Computed values

intermetallic TiTa2Al9 in Fmmm / DFT-r2SCAN / formation energy per atom: -0.40 eV per atom
barium zirconium iridium silicide BaZrIr6Si4 in P6/mmm, on the lattice of CaZrIr6Si4 / DFT-PBE / mean NN distance: 2.541 Å / ⟨dNN⟩ (Ba site, 20-fold coordination): 3.333 Å
potassium lithium niobium oxide KLiNb2O6 in R32 / TPSS / mh* (harmonic average over directions): 1.964 m_0
GaInSSe, atomically thin sheet, +2% uniaxial strain along a shortest lattice vector / optB86b-vdW (remark: doubtful) / IP: 6.08 eV
defect chalcopyrite In2ZnTe4, +1% biaxial strain in the (001) plane / revPBE+D3(BJ) / calculated lowest direct bandgap: 1.081 eV [expt.: unstrained In2ZnTe4 (I-4): smallest direct gap = 1.87 eV (reflectivity)]
ordered Sn0.5Ge0.5F4 in C2/m, +1% uniaxial strain along [010] / DFT (LDA) / average volume per atom: 11.6 Å3/atom
zirconium tungsten titanium silicide ZrW2TiSi4 in Pmm2, +1% biaxial strain in the (100) plane / DFT (LDA) / average volume per atom: 15.3 Å3/atom
Ti5HfC3N3 in Cm / SCAN / DOS near EF (about ±0.4 eV): 0.295 states/eV per atom
lutetium nickel fluoride LuNi2F8 in I-42m / PBE+U / formation energy per atom: -2.90 eV per atom
ordered PdGe0.5Si0.5 in P2_1/m, +3% shear strain between [001] and [100] / MACE-MPA-0 (machine-learned potential) / elastic strain energy: 3.400 meV/atom / τ: 2.333 GPa
Sr2HfSnO6 in I4/m, -3% uniaxial strain along [110], other dimensions held / DFT-r2SCAN (remark: doubtful) / average electron effective mass: 0.41 m_0
ordered WSe0.25S1.75 in R3m / PBE+D3(BJ) / min. optical phonon freq. at Γ (imag. as negative): 126.0 cm-1 / ε∞ (isotropic average): 11.98
silver chromium sulfide AgCrS2 in R3m, +1% uniaxial strain along [0001] / DFT-r2SCAN / average volume per atom: 18.3 Å3/atom [expt.: unstrained AgCrS2 (R3m): volume = 17.93 Å³/atom (4 K, diffraction)]
SiGe in R-3m / DFT-PBEsol / a: 3.920 Å / unit-cell parameter c: 19.18 Å / calculated density: 3.932 g/cm^3 / mean NN distance: 2.372 Å / shortest bond length from Si to its first coordination sphere: 2.346 Å / maximum first-shell bond length around silicon: 2.399 Å
HFeS2 in Cmcm, at 9 GPa / DFT (LDA) (remark: doubtful) / DOS near EF (about ±0.2 eV): 0.696 states/eV per atom
SnGe in P63/mmc / SevenNet-0 (machine-learned potential) / average volume per atom: 25.4 Å3/atom
AlBN2 in P3m1, -1.6% biaxial strain in the (0001) plane / SCAN / elastic strain energy: 8.384 meV/atom / mean in-plane stress (negative in compression): -10.08 GPa
η-Sn4Au in Ccce, +1% biaxial strain in the (001) plane / MACE-MPA-0 (machine-learned potential) / elastic strain energy: 1.099 meV/atom / mean in-plane stress (negative in compression): 0.659 GPa
mullite-type Al4Bi2O9, -2.25% biaxial strain in the (001) plane, other dimensions held / PET-OMat-S+D3(BJ) (machine-learned potential) / elastic strain energy: 11.76 meV/atom / mean in-plane stress (negative in compression): -7.356 GPa
BiSbTe4 in C2/m / DFT-PBEsol / calculated E_gap: 0.00 eV
intermetallic SrCo2 in Fd-3m, on the lattice of SrRh2 / DFT-PBEsol / net magnetization: 0.87 Bohr magnetons per atom
Sn3Se5S, atomically thin sheet / DFT-HSE06 / calculated E_gap: 1.56 eV
Nb4Co7Cu in P2/m / DFT-r2SCAN / DOS near EF (about ±0.4 eV): 1.418 states/eV per atom
ZnIn2Se4 in Ama2 / SevenNet-0+D3(BJ) (machine-learned potential) / incompressibility: 36 GPa